Computed values

MACE-MPA-0+D3(BJ) (machine-learned potential) predicts that titanium trisulphide (TiS₃) (P2₁/m, no. 11) (remark: doubtful) has a mean atomic volume of 17.2 Å^3/atom. Measurements on TiS3 (P21/m) find a volume of 18.12 Å³/atom (293 K, diffraction).
DFT (r2SCAN) gives a (112̄0) slab of wurtzite aluminium antimonide (P6₃mc, no. 186) (6.5 Å thick film) an ionisation energy of 5.31 eV. In the lab, AlSb (phase not stated) shows an ionisation energy of 5.22 eV (photothreshold).
DFT-PBE gives a Ba-for-Cs substitution in caesium triiodide (CsI₃) (Pnma, no. 62) (25% Ba-doped) a mean dopant–neighbour distance over the 10 closest atoms of 3.820 Å and a volume change per atom of -2.137 %.
revTPSS predicts that a F-for-O substitution in sodium cuprate(III) (NaCuO₂) (C2/m, no. 12) (16.7% F-doped) has a net μ_spin per cell of 1 μB and a maximum local spin moment of 0.296 μB.
DFT (LDA) gives a (001) film of GdSb (about 9 Å thick, with Y for the outermost Gd) an E_vac − EF of 4.19 eV.
rev-vdW-DF2 gives a sheet of FePTe3 (R-3) (1 layer) a formation energy per atom of 0.08 eV per atom.
DFT-PBEsol gives Ga substituting for Zn (site 6 of 8) in Zn8S7Te (P3m1) (4.17% Ga) an a of 3.865 Å, a cell length c of 25.24 Å, a mean dopant–neighbour distance over the 4 closest atoms of 2.456 Å and a volume change per atom of 0.878 %.
DFT-PBE gives the (010) surface of SnSiO4 (Cmmm) (6.4 Å film) a conduction band minimum below the vacuum level of 5.83 eV.
DFT (r2SCAN) predicts that Ru₉NbTa₂ (Cmmm, no. 65) has a DOS near EF (about ±0.4 eV) of 1.057 states/eV per atom.
PBE0 gives an I-for-Br substitution in γ-copper monobromide (site fraction 1/16) a theoretical maximum bandgap in the neighbourhood of the Fermi energy of 2.884 eV and a theoretical HOMO-LUMO gap of 2.884 eV. When undoped CuBr (sphalerite, F-43m) is measured, the band gap is 2.96 eV (298 K).
MACE-MPA-0+D3(BJ) (machine-learned potential) gives zinc metasilicate (ZnSiO₃) (C2/m, no. 12) a mean atomic volume of 10.3 Å^3/atom. In experiments on ZnSiO3 (C2/c), the volume is 11.05 Å³/atom (diffraction).
PBE0 gives a neutral Ga-on-In antisite in InGaZnO4 (R3m) (28-atom cell) a theoretical maximum bandgap in the neighbourhood of the Fermi energy of 3.616 eV and a theoretical HOMO-LUMO gap of 3.616 eV. Experimentally, undoped InGaZnO4 (R-3m) has a band gap of 3.27 eV (powder, optical gap).
EAM (force field) predicts that a (100) slab of PdPtFe₂ (I4/mmm, no. 139) (5.7 Å thick film) has a γ_surf of 2.17 J m-2.
DFT-PBE predicts that Y3GaAlN5 (Cm) (remark: doubtful: it includes the strain energy of another functional's geometry) has a formation energy per atom of -1.12 eV per atom.
DFT-PBEsol gives CaBi2 (Cmcm) a mean atomic volume of 29.9 Å^3/atom. In experiments on it, the volume is 30.82 Å³/atom (diffraction).
RPBE gives a neutral interstitial Li atom in Pt₂BaS₃ (P4₁2₁2, no. 92) (24-atom supercell, referenced to the pure elements) (remark: doubtful: it includes the strain energy of another functional's geometry) an E_f of 0.17 eV.